We ran HSE06 with spin-orbit coupling on Mg₂CdP₂ in I-42d and found that its calculated VBM–CBM gap is 1.98 eV.

We ran hybrid DFT (HSE06) on SrCe₂O₄ in P6₃/mmc and found that its calculated VBM–CBM gap is 2.14 eV.

When PbBe₃O₄ in Ama2 is calculated with DD-r²SCANH with spin-orbit coupling, the calculated VBM–CBM gap is 4.71 eV.

We ran hybrid DFT (HSE06) on In₂SiS₃ in P-1 and found that its calculated VBM–CBM gap is 1.80 eV.

When Li4HgCdSn2S8 in P1 is calculated with r²SCAN+rVV10, the calculated VBM–CBM gap is 2.35 eV.

We ran hybrid DFT (HSE06) on CdAl₂GeAs₄ in I-4 and found that its calculated VBM–CBM gap is 1.12 eV.

We ran hybrid DFT (HSE06) on SrWN₂ in P6₃/mmc and found that its calculated VBM–CBM gap is 0.32 eV.

When thorium molybdate (ThMo₂O₈) in P4/nnc is calculated with DFT (r2SCAN), the calculated VBM–CBM gap is 4.24 eV.

We ran r²SCAN+rVV10 on antimony sulfobromide (SbSBr) in Pnma and found that its calculated VBM–CBM gap is 1.96 eV. Measurements on it find a band gap of 2.22 eV.

When CuZn₂AlTe₄ in I-42m is calculated with HSE06 with spin-orbit coupling, the calculated VBM–CBM gap is 1.94 eV.

We ran hybrid DFT (HSE06) on EuGe₁₅SiTe₃₁ in P1 and found that its calculated VBM–CBM gap is 0.74 eV.

We ran DFT (r2SCAN) on VFePt2 in Pmmn and found that its calculated VBM–CBM gap is 0.00 eV.

We ran hybrid DFT (HSE06) on calcium peroxide (CaO₂) in I4/mmm and found that its calculated VBM–CBM gap is 5.04 eV.

When Pu₄MnFe₃Si₄ in P-42m is calculated with hybrid DFT (HSE06), the calculated VBM–CBM gap is 0.00 eV.

When Ca7Mg16GeF48 in P1 is calculated with r²SCAN0, the calculated VBM–CBM gap is 7.54 eV.

When Cu₃Nb₇O₁₉ in P6₃/m is calculated with hybrid DFT (HSE06), the calculated VBM–CBM gap is 1.70 eV.